We ran PBEsol on La₂Ag₄ZnIn₃ (Amm2) (shear strain of +6.75% between the [100] and [010] directions) (remark: without LO-TO splitting) and found that its highest zone-center phonon frequency is 230 cm-1.
We ran r2SCAN on Mn₄BC (I422) and found that its density of states within about 0.4 eV of the Fermi level is 1.104 states/eV per atom and its highest zone-centre vibration of the computed cell is 635.4 cm⁻¹.
When LaYIn2O6 (Pmn21) is calculated with vdW-DF3-opt2, the volume is 14 Å³/atom.
When Ga5AlP6 (P3m1) is calculated with r2SCAN (remark: without LO-TO splitting), the highest zone-center phonon frequency is 459 cm-1.
Experimentally, Mg2PN3 (Cmc21) has a volume of 10.87 Å³/atom (diffraction). When Mg2PN3 (Cmc21) is calculated with N12, the volume is 10 Å³/atom.
When Ir₃WO₈ (Immm) is calculated with MACE-MPA-0 (machine-learned potential), the volume is 11 Å³/atom.
In the lab, YbMn2Sb2 (P-3m1) shows a volume of 26.35 Å³/atom (diffraction). We ran rVV10 on YbMn₂Sb₂ (P3̄m1) (remark: not the ground state; doubtful: it relaxed to a cell whose proportions differ from the given one's by over 8%) and found that its volume is 25 Å³/atom.
We ran HSEsol on PdRh₂Pt (I4̄m2) and found that its density of states within about 0.2 eV of the Fermi level is 1.109 states/eV per atom and its mean Fermi velocity is 3.998 10⁵ m/s.
When K₂ScRuO₆ (Fm3̄m) is calculated with PBEsol, the calculated band gap is 0.0 eV.
When TiPtSSe3 (Pm) (+1.5% biaxial strain in the (100) plane) is calculated with optB88-vdW, the volume is 22 Å³/atom.
When Ag2Sb (Fm-3m) is calculated with r2SCAN, the density of states within about 0.2 eV of the Fermi level is 0.385 states/eV per atom and the mean Fermi velocity is 9.132 10⁵ m/s.
We ran PBEsol on NaLiTe (F4̄3m) and found that its formation energy is -0.9 eV/atom.